First-principles data

When a (11-20) slab of magnesium zinc oxide MgZn3O4 (space group P3m1) (film 4.9 angstroms in thickness) is calculated with PBE+D3(BJ), the electron affinity is 3.60 eV.
When a (100) slab of polar orthorhombic hafnium oxide (space group Pca21) (film 10.4 angstroms in thickness) is calculated with PBE, the electron affinity is 2.93 eV. In experiments on HfO2 (phase not stated), the electron affinity is 2.5 eV.
When a sheet of InGaSeTe (space group P3m1) (4 layers) is calculated with r²SCAN+D3(BJ) (remark: doubtful), the electron affinity is 4.14 eV.
We ran HSE06 on an isolated sheet of gold(I) sulfate (space group Fddd) (2-layer-thick film) and found that its electron affinity is 3.61 eV.
We ran PBE on the (010) surface of Y2HfGeO7 (space group Cm) (4.6 Å film) and found that its electron affinity is 1.73 eV.
When an isolated sheet of In2Ga2Se3Te is calculated with HSE06+D3(BJ) (remark: doubtful), the electron affinity is 3.76 eV.
We ran PBEsol on a (001) slab of rock-salt calcium selenide (film 8.8 angstroms in thickness) and found that its electron affinity is 2.65 eV. Experiment gives CaSe (Fm-3m) an electron affinity of 2.32 eV (temperature dependence of conductivity and thermionic emission).
When a (001) slab of aluminum tantalate (space group P2/c) (film 7.3 angstroms in thickness) is calculated with LDA, the electron affinity is 4.01 eV.
We ran PBE on the (110) surface of MgO (space group F-43m) (11.2 Å film) and found that its electron affinity is 2.46 eV. When MgO (rocksalt, Fm-3m) is measured, the electron affinity is 0.85 eV (300 K).
We ran LDA on the (11-20) surface of In2GaAlN4 (space group P3m1) (6.7 Å film) and found that its electron affinity is 4.78 eV.
We ran WC on the (010) surface of GaAl2P3 (space group Imm2) (11.6 Å film) and found that its electron affinity is 4.38 eV.
We ran r²SCAN+rVV10 on an isolated sheet of 3R-MoSSe (space group R3m) (layer count 1) (remark: doubtful) and found that its electron affinity is 3.84 eV.
We ran PBEsol on a (100) film of Li2VAlO4 (about 10 Å thick (on the ordered crystal's own axes), with Co for the outermost V) and found that its electron affinity is 3.52 eV.
When a (11-20) slab of indium gallium antimonide InGaSb2 (space group P3m1) (film 6.8 angstroms in thickness) is calculated with PBE, the electron affinity is 4.33 eV.
When the (11-20) surface of w-BN (space group P63mc) (10.2 Å film) is calculated with PBEsol, the electron affinity is 2.79 eV. As measured, BN (cubic, F-43m) has an electron affinity of -0.3 eV.
When the (10-10) surface of wurtzite MgTe (space group P63mc) (4.0 Å film) is calculated with PBE, the electron affinity is 2.60 eV.
We ran PBE on a (110) film of AlAs (about 10 Å thick, with Sb for the outermost As) and found that its electron affinity is 4.44 eV.
We ran revTPSS on a (11-20) slab of cadmium tin molybdenum oxide CdSnMoO6 (space group P312) (film 10.7 angstroms in thickness) and found that its electron affinity is 5.40 eV.
When a (11-20) slab of magnesium zinc telluride MgZnTe2 (space group R3m) (film 8.8 angstroms in thickness) is calculated with PBE, the electron affinity is 3.34 eV.
When a (010) slab of tellurium dioxide (space group P212121) (film 7.4 angstroms in thickness) is calculated with PBE, the electron affinity is 2.11 eV.
We ran PBE+D3(BJ) on an isolated sheet of rhombohedral tungsten disulfide (3-layer-thick film) (remark: doubtful) and found that its electron affinity is 4.04 eV.
We ran PBE on a sheet of Ga6Te5Se (remark: doubtful) and found that its electron affinity is 3.80 eV.
When a (0001) slab of quartz-type germanium dioxide (film 5.7 angstroms in thickness) is calculated with r2SCAN, the electron affinity is 5.80 eV.
When a (11-20) slab of In5PAs4 (space group R3m) (film 8.6 angstroms in thickness) is calculated with r2SCAN, the electron affinity is 3.96 eV.
When a (001) slab of CsGaS2-mC16 (space group C2/c) (film 5.5 angstroms in thickness) is calculated with PBE, the electron affinity is 2.20 eV.
When a (111) slab of K2PtCl6-type rubidium hexachlorotitanate (film 5.7 angstroms in thickness) is calculated with PBEsol, the electron affinity is 4.44 eV.
When a (110) slab of scandium indium nitride ScInN2 (space group P4/mmm) (film 11.4 angstroms in thickness) is calculated with LDA, the electron affinity is 3.98 eV.
We ran PBEsol on a (001) slab of barium lanthanum zirconium oxide BaLa2ZrO6 (space group P21/c) (film 12.0 angstroms in thickness) and found that its electron affinity is 1.56 eV.
When a (010) slab of tantalum pentoxide (space group Cmmm) (film 13.1 angstroms in thickness) is calculated with PBEsol, the electron affinity is 4.78 eV. Experimentally, Ta2O5 (phase not stated) has an electron affinity of 3.3 eV.
We ran PBE on a (001) slab of open-framework silicon (Si24) (H-terminated 6.4 Å slab) and found that its electron affinity is 3.81 eV.
We ran PBE on an isolated sheet of Ge4Te3Se and found that its electron affinity is 3.38 eV.
We ran PBE+D3 on a (11-20) slab of Ge3Si (space group R3m) (H-terminated 11.8 Å slab) and found that its electron affinity is 3.26 eV.